First-principles data

Q: What does DFT-r2SCAN give for CsFe6Co14Ga10 [P-4m2]?
A: The calculated band gap is 0.00 eV.

Task: estimate the DFT-HSE06 result for LiMgZnInO4 [I-4m2].
Answer: calculated band gap 3.46 eV

Q: What does DFT-HSE06 give for In₃TiSe₃S₂ [P-3]?
A: The calculated band gap is 0.53 eV.

Task: estimate the DFT-HSE06 result for Lu₂S₃ [Ia-3].
Answer: calculated band gap 3.22 eV
Measurements on Lu2S3 (R-3c) find a band gap of 3.44 eV (295 K, optical absorption edge).

Task: estimate the r²SCAN+rVV10 result for SrCu₂SiSe₄ [P3₁21].
Answer: calculated band gap 1.66 eV

Task: estimate the DFT-r2SCAN result for Na3Ba24Ca46P47 [P31m].
Answer: calculated band gap 1.29 eV

Q: What does r²SCAN+D4 give for Ta₅SeS [I4mm]?
A: The calculated band gap is 0.00 eV.

Q: What does DFT-HSE06 give for SrTh₃CN₃ [I4/mmm]?
A: The calculated band gap is 0.00 eV.

Q: What does DFT-HSE06 give for FeW₁₇S₃₆ [Amm2]?
A: The calculated band gap is 0.00 eV.

Task: estimate the HSE06+D3 result for Mg₃RuI₈ [P-3m1].
Answer: calculated band gap 2.91 eV

Task: estimate the DFT-HSE06 result for CuTaO₃ [C2/m].
Answer: calculated band gap 2.98 eV
Measurements on CuTaO3 (R-3c) find a band gap of 2.23 eV (powder, diffuse reflectance).

Task: estimate the DFT-HSE06 result for CeTh₇O₁₆ [Fm-3m].
Answer: calculated band gap 3.61 eV

Q: What does r²SCAN+rVV10 give for RbSn₂CN₃H₆Br₆ [R3]?
A: The calculated band gap is 2.92 eV.

Task: estimate the DFT-HSE06 result for Y₂Bi₁₂HfRuO₂₄ [R-3].
Answer: calculated band gap 2.27 eV

Q: What does HSEsol give for SrLa12Sn2TcO24 [R-3]?
A: The calculated band gap is 2.04 eV.

Task: estimate the DFT-HSE06 result for AlSiTe [R-3m].
Answer: calculated band gap 1.66 eV